Simulation summary

Task: estimate the PBE0@PBE result for W₂Mo₂SSe₇ in P3m1 (-0.8% biaxial strain in the (0001) plane).
Answer: calculated smallest direct gap 2.249 eV

Q: What does LDA give for CoAg intermetallic in P6̄m2?
A: The density of states within about 0.2 eV of the Fermi level is 1.315 states/eV per atom, the mean Fermi velocity is 2.746 10⁵ m/s, the spin polarisation near the Fermi level is -76.07 % and the largest spin moment on one atom is 1.693 μB.

Q: What does PBEsol give for Ta₄Ru₂C₃N₃ in P6̄2m (-3% biaxial strain in the (10-10) plane)?
A: The density of states within about 0.4 eV of the Fermi level is 0.509 states/eV per atom, the energy relative to the unstrained cell is 44.34 meV/atom and the mean in-plane stress, positive in tension is -23.24 GPa.

Q: What does PBE+D3(BJ) give for ordered MoS₀.₂₅Se₁.₇₅ in P3m1?
A: The hole mass (harmonic mean over directions) is 1.084 m_e.

Q: What does PBE give for Ba4Ti2PtO10 in Cmce (remark: doubtful)?
A: The mean electron mass is 1.54 m_e.

Task: estimate the HSE03 result for the hafnium vanadium sulfide Hf₃VS₈ in P3̄m1 (+2% biaxial strain in the (0001) plane, other dimensions held).
Answer: net moment 0.08 μB/atom

Task: estimate the LDA result for MoP2 in C2/m (+2% uniaxial strain along [010]).
Answer: density of states within about 0.2 eV of the Fermi level 0.254 states/eV per atom, energy relative to the unstrained cell 5.047 meV/atom and uniaxial stress, positive in tension 5.514 GPa

Task: estimate the PBEsol result for RuNiAl₂ intermetallic in P4/mmm (+0.8% biaxial strain in the (001) plane).
Answer: volume 12.7 Å³/atom

Q: What does PBE+D4 give for the barium silver selenide BaAg₂Se₂ in I4/mmm (+2% biaxial strain in the (001) plane)?
A: The energy relative to the unstrained cell is 5.066 meV/atom and the mean in-plane stress, positive in tension is 1.655 GPa.

Q: What does PBEsol give for the lead hafnium tin oxide Pb₂HfSnO₆ in P4/mmm?
A: The lattice constant a is 5.769 Å, the lattice constant c is 4.110 Å, the density is 9.801 g/cm³ and the mean distance to the nearest neighbour is 2.210 Å.

Task: estimate the PBEsol result for CoNi2Cu in P2/m.
Answer: net moment 0.67 μB/atom

Task: estimate the PBE result for Pb5Hf4ZrO15 in Cmm2 (-1% biaxial strain in the (001) plane).
Answer: energy relative to the unstrained cell 2.249 meV/atom and mean in-plane stress, positive in tension -2.307 GPa

Task: estimate the PBE+D3(BJ) result for β-Mg3As2 in P-3m1 (-2% biaxial strain in the (10-10) plane).
Answer: volume 20.6 Å³/atom
In the lab, unstrained Mg3As2 (Pn-3m) shows a volume of 22.70 Å³/atom (diffraction).

Task: estimate the r2SCAN+rVV10 result for GeSSe in P3m1 (+0.5% uniaxial strain along [1-100]).
Answer: volume 21.4 Å³/atom

Q: What does WC give for K₂S₃ (dipotassium trisulfide) in Cmc2₁ (-1.5% biaxial strain in the (001) plane)?
A: The energy relative to the unstrained cell is 1.616 meV/atom and the mean in-plane stress, positive in tension is -0.665 GPa.

Task: estimate the PBEsol result for NaBi₃ intermetallic in Pm3̄m.
Answer: density 9.256 g/cm³, mean distance to the nearest neighbour 3.454 Å, lattice constant a 4.885 Å and mean distance from the Bi site to its 12 nearest neighbours 3.454 Å

Q: What does PBE give for the tantalum iron sulfide Ta₃FeS₆ in P6₃22 (spins ferromagnetic)?
A: The energy of formation is -1.00 eV/atom.

Q: What does PBEsol give for LiAg3Cl4 in C2/m?
A: The mean electron mass is 0.30 m_e.

Task: estimate the PBEsol result for Pb₃S₂Se in P3̄m1.
Answer: volume 26.5 Å³/atom

Q: What does PBEsol give for ordered InTe₀.₅S₀.₅ in Fmmm (at 1 GPa)?
A: The lattice constant a is 6.885 Å, the lattice constant b is 11.16 Å, the lattice constant c is 11.19 Å, the density is 6.011 g/cm³, the mean distance to the nearest neighbour is 2.794 Å and the shortest distance from Te to its first shell of neighbours is 2.807 Å.

Q: What does PET-OMat-S (machine-learned potential) give for InGaAlAs3 in P3m1?
A: The shear modulus (Hill average) is 32.11 GPa, the Young's modulus (Hill average) is 81.06 GPa, the elastic constant C11 is 104.2 GPa, the elastic constant C12 is 35.10 GPa, the elastic constant C13 is 29.51 GPa and the elastic constant C33 is 114.7 GPa.

Task: estimate the RPBE result for HfZrGeTiO₈ in I4̄.
Answer: mean electron mass 2.83 m_e

Task: estimate the r2SCAN+D3(BJ) result for Bi4SeTe5 in Cm (at 4 GPa).
Answer: volume 30.0 Å³/atom

Q: What does PBEsol give for a sheet of Pb2SSe (+2% biaxial strain in its plane)?
A: The mean distance to the nearest neighbour is 2.712 Å, the height between the outermost atoms is 2.759 Å, the shortest distance from Se to its first shell of neighbours is 2.768 Å and the longest distance from Se to its first shell of neighbours is 3.127 Å.